PET-OMat-S (machine-learned potential) run on monoclinic Li2NbO6Ta (space group C2/m), +1.2% strain applied along the [100] axis finished: energy relative to the unstrained cell = 0.768 meV/atom, uniaxial stress, positive in tension = 1.658 GPa
GGA-PBEsol run on monoclinic Al2AsGa2P3 (space group Pm), under biaxial strain of +3.6% in the (100) plane, other dimensions fixed (remark: without LO-TO splitting) finished: highest zone-center phonon frequency = 387 cm⁻¹
GGA-PBEsol run on orthorhombic Si4TaTi3 (space group Pmmm) finished: volume = 14.5 Å³ per atom
r²SCAN run on Co4B3 (space group C2/c), at 10 GPa finished: density of states within about 0.4 eV of the Fermi level = 0.772 states/eV per atom, spin polarisation near the Fermi level = -52.22 %, largest spin moment on one atom = 0.942 μB
r²SCAN run on cubic RuSi2 (space group Fm-3m) finished: volume = 15.0 Å³ per atom
HSE06@PBE run on tetragonal AlBN2 (space group P-4m2) finished: calculated smallest direct gap = 4.439 eV
MACE-MPA-0 (machine-learned potential) run on Bi3Ge2SbTe8, 2D form, strained +1.5% along both in-plane axes finished: energy relative to the unstrained cell = 2.774 meV/atom, mean in-plane stress, positive in tension = 1.214 N/m
MACE-MPA-0 (machine-learned potential) run on trigonal CdPb2S3 (space group P-3m1) finished: volume = 24.8 Å³ per atom
HSE06@PBE run on orthorhombic Ba2O7Ta2 (space group Imma), under biaxial strain of +2.25% in the (010) plane finished: calculated band gap = 4.78 eV
LDA run on monoclinic Cu7Ni (space group C2/m), under biaxial strain of +1.2% in the (001) plane finished: density of states within about 0.2 eV of the Fermi level = 0.359 states/eV per atom, energy relative to the unstrained cell = 3.585 meV/atom, mean in-plane stress, positive in tension = 4.356 GPa
r2SCAN+rVV10 run on GeSe2Sn, 2D form, strained +4.5% along both in-plane axes finished: electron affinity = 3.84 eV
GGA-PBE run on SnGeSi6 (space group R3m) finished: elastic constant C33 = 156.3 GPa, elastic constant C44 = 47.21 GPa, Poisson's ratio (Hill average) = 0.222, Vickers hardness (empirical estimate) = 7.792 GPa, longitudinal speed of sound in a polycrystal = 6.597 km/s, transverse speed of sound in a polycrystal = 3.946 km/s
LDA (VWN) run on YZnGaO4 (space group R3m), +1.6% biaxial strain in the (10-10) plane finished: calculated band gap = 2.24 eV
GGA-PBE run on rhombohedral In2PSb (space group R3m) finished: volume = 31.3 Å³ per atom
PBE+D3(BJ) run on monoclinic HgSe2Sn (space group Cm), under biaxial strain of +0.5% in the (001) plane finished: longest distance from Sn to its first shell of neighbours = 2.747 Å, strain normal to the (001) plane = -1.178 %
PBE+U run on hexagonal Eu2Mg6Ni9Y (space group P6/mmm) finished: formation energy = -0.15 eV per atom
PBE+U run on cubic F6LiNiTl2 (space group Fm-3m) finished: volume = 13.3 Å³ per atom
SevenNet-0 (machine-learned potential) run on tetragonal NbO6Sr2Ti (space group P4/mmm), +1.5% strain applied along the [100] axis finished: energy relative to the unstrained cell = 2.150 meV/atom, uniaxial stress, positive in tension = 3.472 GPa
GGA-PBEsol run on tetragonal GaSnTe2 (space group P4/mmm) finished: lowest optical phonon at the zone centre (negative if imaginary) = 36.57 cm⁻¹
GFN1-xTB (tight binding) run on 4H-CSi, at 5 GPa finished: volume = 11.0 Å³ per atom [observed: CSi (R3m) at ambient pressure: volume 10.33 Å³/atom (diffraction)]
GGA-PBEsol run on tetragonal BaNi2P2 (space group I4/mmm) finished: density = 5.953 g/cm³, mean distance to the nearest neighbour = 2.440 Å, lattice constant a = 3.863 Å, lattice constant c = 11.84 Å, mean distance from the Ni site to its 4 nearest neighbours = 2.224 Å [observed: a = 3.947, c = 11.82 Å]
r²SCAN run on monoclinic HfSi8TiV2 (space group Cm) finished: shortest distance from Si to its first shell of neighbours = 2.360 Å, longest distance from Si to its first shell of neighbours = 3.214 Å
GGA-PBE run on orthorhombic O8PbSn3 (space group Cmmm) finished: shear modulus (Hill average) = 71.57 GPa, Young's modulus (Hill average) = 185.7 GPa
LDA run on hexagonal Ga2Hf6Re (space group P-62m) (remark: doubtful: it includes the strain energy of another functional's geometry) finished: formation energy = -0.30 eV per atom
GGA-PBE run on rhombohedral Al2AsSb (space group R3m) finished: bulk modulus = 55 GPa
rev-vdW-DF2 run on trigonal MoSe6SnW (space group P3m1) finished: density = 7.236 g/cm³, mean distance to the nearest neighbour = 2.612 Å, lattice constant a = 3.542 Å, lattice constant c = 18.42 Å, mean distance from the W site to its 6 nearest neighbours = 2.586 Å
GGA-PBEsol run on rhombohedral AlGaO3 (space group R3c), under biaxial strain of -1.2% in the (0001) plane finished: strain normal to the (0001) plane = 0.765 %
LDA run on orthorhombic SSeTe2Zn4 (space group Pmm2) finished: volume = 23.2 Å³ per atom
GGA-PBE run on Sr2TiPbO6 (space group Amm2), at 3 GPa finished: calculated smallest direct gap = 1.821 eV
PET-OMat-S (machine-learned potential) run on rhombohedral C2MoTaV (space group R3m) finished: lowest optical phonon at the zone centre (negative if imaginary) = 100.3 cm⁻¹
PET-OMat-S (machine-learned potential) run on half-Heusler FeNbSb, under +4.5% shear between [001] and [110] finished: energy relative to the unstrained cell = 7.387 meV/atom, shear stress = 2.967 GPa
GGA-PBE run on orthorhombic Co5IrTa2 (space group Amm2) (remark: doubtful: it includes the strain energy of another functional's geometry) finished: formation energy = -0.28 eV per atom